First-principles data

TASK run on PtHf₂S₅Se in P3m1, #156 finished: calculated energy band gap = 1.31 eV
PBEsol+D3 run on AgLiSO₄ in I4̄, #82 finished: formation energy from the elements = -1.40 eV atom⁻¹
GGA-PBEsol run on Na2CuNbS4 in I-42m (remark: without LO-TO splitting) finished: maximum zone-center phonon frequency (no LO-TO splitting) = 412 cm⁻¹
rVV10 run on HfIn3N4 in Pm-3m, +0.8% biaxial strain in the (110) plane finished: calculated energy band gap = 0.00 eV
r²SCAN run on BaIrRhO6 in P312, +1% uniaxial strain along [0001] finished: calculated energy band gap = 0.00 eV
r²SCAN run on TiCdCu₂S₂Se₂ in Fmm2, #42, on the lattice of Cu2ZnTiS2Se2 finished: wavenumber of the lowest-lying optical phonon at the Brillouin zone centre (negative if imaginary) = 41.70 cm⁻¹
PET-OMAD-S (machine-learned potential) run on Sr₆N₂BiSb in Fm3̄m, #225 finished: B0 = 51 GPa
LDA run on Te2SbAsI2 in Pm finished: cell volume per atom = 33.1 Å3/atom
r2SCAN+D3(BJ)-ATM run on Li2Ga2STe3 in C2 finished: electron effective mass = 0.48 m0
mBJ run on GeHfO₄ in Cmmm, #65 finished: electron effective mass = 0.43 m0
GGA-PBEsol run on Ru₃Ir₅ in P4/mmm, #123 finished: GH = 249.7 GPa, aggregate Young's modulus Y (VRH) = 612.9 GPa, C11 = 748.5 GPa, C12 = 135.4 GPa, C13 = 243.6 GPa, C33 = 627.2 GPa
GGA-PBEsol run on Zn₂AgLa in F4̄3m, #216 finished: formation energy from the elements = -0.20 eV atom⁻¹
HSE12s run on Ta2V3Cr in R-3m, on the lattice of Zr2V3Cr finished: calculated energy band gap = 0.00 eV
r²SCAN run on Ru₂ZrSi in Fm3̄m, #225 finished: cell volume per atom = 14.8 Å3/atom
PET-MAD-S 1.6 (machine-learned potential) run on Ga₆P₃Sb₂As in Cm, #8 finished: cell volume per atom = 23.3 Å3/atom
r²SCAN run on alpha-GeTe in R3m, #160, at 1 GPa finished: cell volume per atom = 27.1 Å3/atom [experiment: GeTe (Fm-3m) at ambient pressure: volume 27.16 Å³/atom (diffraction)]
PET-OMat-S (machine-learned potential) run on Al₅CoTaTi in P4/mmm, #123 (remark: not the ground state) finished: formation energy from the elements = -0.23 eV atom⁻¹
rVV10 run on Nb₂ReS₂Se₄ in P3m1, #156 finished: C13 = 21.98 GPa, C33 = 52.95 GPa, C44 = 15.87 GPa, largest atomic spin magnetic moment = 0.559 μ_B, Poisson's ratio from the Hill-averaged bulk and shear moduli = 0.308
GGA-PBEsol run on B2 InY in Pm3̄m, #221 finished: cell volume per atom = 25.5 Å3/atom [experiment: volume 27.65 Å³/atom (diffraction)]
r2SCAN+D3(BJ)-ATM+SOC run on RbAg2RhF6 in R-3, -0.8% biaxial strain in the (11-20) plane finished: strain-induced change in total energy = 0.263 meV atom⁻¹, mean in-plane stress σ∥ (positive = tensile) = -0.313 GPa
LDA (VWN) run on Sr2Mg3O5 in Immm, +1.6% uniaxial strain along [001], other dimensions held finished: calculated Eg^dir = 1.825 eV
Hartree-Fock run on CsNa2TaS4 in I-42m finished: C44 = 8.87 GPa, Poisson's ratio from the Hill-averaged bulk and shear moduli = 0.285, polycrystalline P-wave velocity = 3.154 km/s, shear sound speed (polycrystalline) = 1.730 km/s, θD^el = 178.9 K
HSE run on Zn₄Mg₃S₅Se₂ in R3m, #160, +1.2% shear strain between [0001] and [11-20] finished: nearest-neighbor distance averaged over all atoms = 2.399 Å, shortest bond length from Mg to its first coordination sphere = 2.428 Å, longest Mg–neighbour distance in the first coordination sphere = 2.569 Å
r²SCAN run on Sr2PtZn3 in R-3m finished: cell volume per atom = 21.1 Å3/atom